crystal; symmetry; system; experiment; functional; remark; result
Al₃GaIn₂Sb₆; Cm; -; -; PBEsol; -; volume per atom 30.9 Å³ per atom
LiSrCa3GaAs4; Cm; -; -; PET-OMat-S (machine-learned potential); -; heat of formation -1.00 eV atom⁻¹
gallium(III) phosphide; R-3m; Ge_Ga, 1 in 26; -; LDA; doubtful: it includes the strain energy of another functional's geometry; substitution energy E_sub 1.05 eV
AlGaIn₂O₆; R3; neutral Va_Ga, 40-atom cell; -; PBEsol; -; "total spin magnetic moment of the cell 2.999 Bohr magnetons; maximum atom-resolved spin moment 0.390 Bohr magnetons"
NbTaO₅; P2₁/m; (0 1 0) surface plane, 7.7 Å film; -; PBE; -; electron affinity (EA) 4.01 eV
Ni₂KSe₂; I4/mmm; -; a = 3.893, c = 13.316 Å (ThCr2Si2-type tetragonal, 15 K, neutron powder diffraction); r2SCAN; -; "unit-cell parameter a 3.911 Å; unit cell dimension c 13.03 Å"
Ni₃Pd₃Ge₂Si; Pm; -; -; PET-OMat-S (machine-learned potential); -; "isotropic shear modulus μ (Hill approximation) 45.63 GPa; polycrystalline Young's modulus (Hill) 125.0 GPa; maximum zone-centre phonon frequency ω_max of the modelled cell 374.4 1/cm; Poisson's ratio (Hill) 0.369; longitudinal wave velocity of the polycrystalline aggregate 4.921 km/s; transverse elastic wave velocity in the polycrystal 2.240 km/s"
α′-InAg₃; Pm-3m; Zn_In, 1 in 8; -; PBEsol; -; DOS within ~0.4 eV of E_F 0.304 states/eV per atom
3R-MoTe2; R3m; sheet, 1 layer; MoTe2 (P63/mmc): electron affinity = 4.14 eV (film, 5.6 nm, UPS valence edge combined with the Tauc gap); HSE06@PBE; -; electron affinity (EA) 3.39 eV
CdZnO2; Cmmm; -; -; BLYP+D3; -; heat of formation -1.51 eV atom⁻¹
Cr3S4-type tricobalt tetraselenide; -; (0 0 1) surface plane, 15.8 Å film; -; PBEsol; -; "mean nearest-neighbour distance 2.297 Å; geometric slab thickness excluding atomic radii 15.11 Å; minimum distance between any two atoms 2.217 Å"
rutile germanium oxide; P4₂/mnm; (0 0 1) surface plane, 4.3 Å film; -; PBE; doubtful: it includes the strain energy of another functional's geometry; surface formation energy 2.03 J/m^2
Ca₂Si₂As₃Br₃; Cm; (0 1 0) surface plane, 8.2 Å film; -; PBEsol; -; E_vac − E_VBM 5.38 eV
Nb2AsP; Imm2; -; -; PBE; doubtful; "DOS within ~0.2 eV of E_F 0.175 states/eV per atom; Fermi velocity averaged over the Fermi surface 3.098 10⁵ m/s"
AuPt; P-6m2; (11-20) surface plane, 5.6 Å film; -; PBE; -; DOS within ~0.2 eV of E_F 0.856 states/eV per atom
zirconium carbosulfide MAX phase; -; N_C, 1 in 8; -; PET-OMat-S (machine-learned potential); -; substitution energy E_sub -1.27 eV
3C-silicon carbide; F-43m; N_C, 6.25% N; undoped SiC (3C, F-43m): band gap = 2.2 eV (298 K); PBE; -; "calculated largest energy gap near the Fermi level 1.198 eV; calculated energy of the lowest unoccupied state relative to the highest occupied state 0.000 eV"
Al₂CoRu; Fm-3m; (1 1 0) surface plane, 8.2 Å film; -; PBEsol; -; DOS within ~0.2 eV of E_F 0.925 states/eV per atom
Cd3SSeTe; P3m1; neutral Cd vacancy (next to 3 Se and 1 Te), 24-atom cell, from the pure elements; -; PBE+D3(BJ); doubtful: it includes the strain energy of another functional's geometry; ΔE_f 2.87 eV
niobium diarsenide; C2/m; -; volume = 18.01 Å³/atom (295 K, diffraction); PET-MAD-S 1.6 (machine-learned potential); -; volume per atom 18.4 Å³ per atom
rock salt indium(III) nitride; Fm-3m; (0 0 1) surface plane, 7.0 Å film; -; PBEsol; -; surface formation energy 0.94 J/m^2
ZnTiIr2; Fm-3m; W substituting for Ti, 25% W; -; WC; doubtful; DOS within ~0.4 eV of E_F 0.590 states/eV per atom
orthorhombic PtSi; Pnma; -; -; PW91; -; DOS within ~0.4 eV of E_F 0.245 states/eV per atom
Pt5NiGe3Si; Amm2; -; -; PBEsol; -; DOS within ~0.4 eV of E_F 0.403 states/eV per atom
Ga₃AlN₂P₂; Pm; -; -; MACE-MPA-0 (machine-learned potential); -; heat of formation -0.41 eV atom⁻¹
zinc metastannate; C2/m; (0 0 1) surface plane, 5.9 Å film; -; PBE+U; -; E_vac − E_VBM 7.59 eV
β′-ZnAu; -; (1 1 0) surface plane, 9.0 Å film; bulk ZnAu (CsCl type, Pm-3m): band gap = 0 eV (a metal, no gap); PBEsol; -; calculated band gap E_g 0.00 eV
ordered AlSb₀.₅As₀.₅; Pmn2₁; -; -; PBEsol; -; "hole conductivity effective mass (directional harmonic mean) 0.329 mₑ; isotropic shear modulus μ (Hill approximation) 33.32 GPa; polycrystalline Young's modulus (Hill) 84.69 GPa; maximum zone-centre phonon frequency ω_max of the modelled cell 359.1 1/cm"
rhombohedral bismuth iodide; -; 2D slab, 4 layers; BiI3 (R-3): ionisation energy = 6 eV (film, ultraviolet photoelectron spectroscopy); PBEsol+D3(BJ); -; E_vac − E_VBM 6.11 eV
ZnCd₃S₂Se₂; P3m1; Mg_Zn, 1 in 4; -; r2SCAN; -; "calculated largest energy gap near the Fermi level 1.269 eV; calculated energy of the lowest unoccupied state relative to the highest occupied state 1.269 eV"
Al₂GaPAs₂; P3m1; (11-20) surface plane, 5.9 Å film; -; SevenNet-l3i5 (machine-learned potential); -; surface formation energy 0.73 J/m^2
V₂TiHfO₈; -; 2D slab; -; RPBE; -; magnetization M 0.17 μB per atom